{"compound": "FePd6Pt", "space_group": "Cmcm", "method": "PET-OMat-S (machine-learned potential)", "E_form [eV atom⁻¹]": -0.1}
{"compound": "HgSSeZn", "space_group": "P3m1", "system": "ε_biax = -3.6% in the (10-10) plane, all other strains zero", "method": "PBEsol", "nearest-neighbor distance averaged over all atoms [Å]": 2.402, "shortest Se–X distance (X in the first shell) [Å]": 2.384, "distance from Se to its farthest first-shell neighbor [Å]": 2.714}
{"compound": "SrBaTi2O6", "space_group": "P4/mmm", "system": "-2% biaxial strain in the (001) plane", "method": "r2SCAN+D3(BJ)", "electron band mass [mₑ]": 0.61}
{"compound": "HfSTe", "space_group": "F-43m", "method": "PBE", "D_calc [g/cm³]": 6.623, "nearest-neighbor distance averaged over all atoms [Å]": 2.672, "unit-cell parameter a [Å]": 11.07, "average distance from the Hf site to its 3 nearest neighbors [Å]": 2.554}
{"compound": "Na3LuV2O8", "space_group": "P21/c", "method": "r²SCAN", "magnetic moment [μB per atom]": 0.0}
{"compound": "GePtS2Se2", "space_group": "P3m1", "system": "(0001) plane strained biaxially by +3%", "method": "PBE+D3(BJ)", "unit-cell parameter a [Å]": 3.698, "c [Å]": 20.74, "D_calc [g/cm³]": 6.623, "nearest-neighbor distance averaged over all atoms [Å]": 2.498, "shortest Ge–X distance (X in the first shell) [Å]": 2.508, "distance from Ge to its farthest first-shell neighbor [Å]": 2.597}
{"compound": "P8Ru6V7", "space_group": "P6/m", "method": "PBE", "volume [Å3/atom]": 13}
{"compound": "Zr2Si (dizirconium silicide)", "space_group": "I4/mcm", "method": "PBEsol", "ρλ product along [001] [10⁻¹⁶ Ω m²]": 12.30}
{"compound": "AuCuIn8Mn2", "space_group": "P422", "system": "under uniaxial strain of -2% in the [110] direction", "method": "PBE", "volume [Å3/atom]": 21}
{"compound": "AsCo2Cu2Sb", "space_group": "P4mm", "system": "under uniaxial strain of +1.5% in the [110] direction, other dimensions fixed", "method": "SevenNet-l3i5 (machine-learned potential)", "strain energy [meV per atom]": 1.362, "uniaxial normal stress (compression negative) [GPa]": 1.947}
{"compound": "gamma-triphosphorus pentanitride", "space_group": "Imm2", "method": "PET-OMat-S (machine-learned potential)", "volume [Å3/atom]": 10, "measured": "volume 9.25 Å³/atom (diffraction)"}
{"compound": "PbZnS2", "space_group": "R-3m", "method": "PBE", "E_form [eV atom⁻¹]": -0.5}
{"compound": "MgGd2Pt9", "space_group": "R3m", "method": "PBE+U", "maximum local spin moment [μ_B]": 6.890}
{"compound": "SnGe2O6", "space_group": "C2", "system": "+1.2% biaxial strain in the (001) plane", "method": "r²SCAN", "volume [Å3/atom]": 15}
{"compound": "cubic PbZrO3", "space_group": "Pm-3m", "method": "PBE", "elastic Debye temperature θD [K]": 427.5}
{"compound": "B2H8Mg", "space_group": "P42nm", "method": "r²SCAN", "mh* (harmonic average over directions) [mₑ]": 1.921}
{"compound": "Ge3Ir2Pt2Si", "space_group": "Pm", "method": "PBEsol", "D(E) averaged from about 0.2 eV below to about 0.2 eV above EF [states/eV per atom]": 0.152}
{"compound": "α-quartz silica", "space_group": "P3121", "system": "(0001) plane strained biaxially by -2.4%", "method": "non-SCC DFTB (tight binding)", "strain energy [meV per atom]": 3.545, "mean in-plane stress σ∥ (positive = tensile) [GPa]": -2.032}
{"compound": "In2SeTe", "space_group": "R3m", "method": "r2SCAN+D3(BJ)", "computed energy band gap [eV]": 0.5}
{"compound": "O6PbSnSrTi", "space_group": "Pmm2", "system": "(001) plane strained biaxially by +3%", "method": "LDA", "mh* (harmonic average over directions) [mₑ]": 0.773, "mean in-plane stress σ∥ (positive = tensile) [GPa]": 8.802}
{"compound": "HfO4Sn", "space_group": "P-4m2", "method": "PBE", "volume [Å3/atom]": 12}
{"compound": "AgAlIrPt", "space_group": "P4mm", "method": "vdW-DF-C09", "D(E) averaged from about 0.2 eV below to about 0.2 eV above EF [states/eV per atom]": 0.661, "average vF [10⁵ m/s]": 4.699}
{"compound": "ZnSiN2", "space_group": "R3m", "system": "+1.6% biaxial strain in the (0001) plane", "method": "PBE0@PBE", "computed smallest direct gap [eV]": 2.545}
{"compound": "Sr2GeMnO6", "space_group": "P-3m1", "method": "PBE0", "remark": "not the ground state", "computed energy band gap [eV]": 4.8}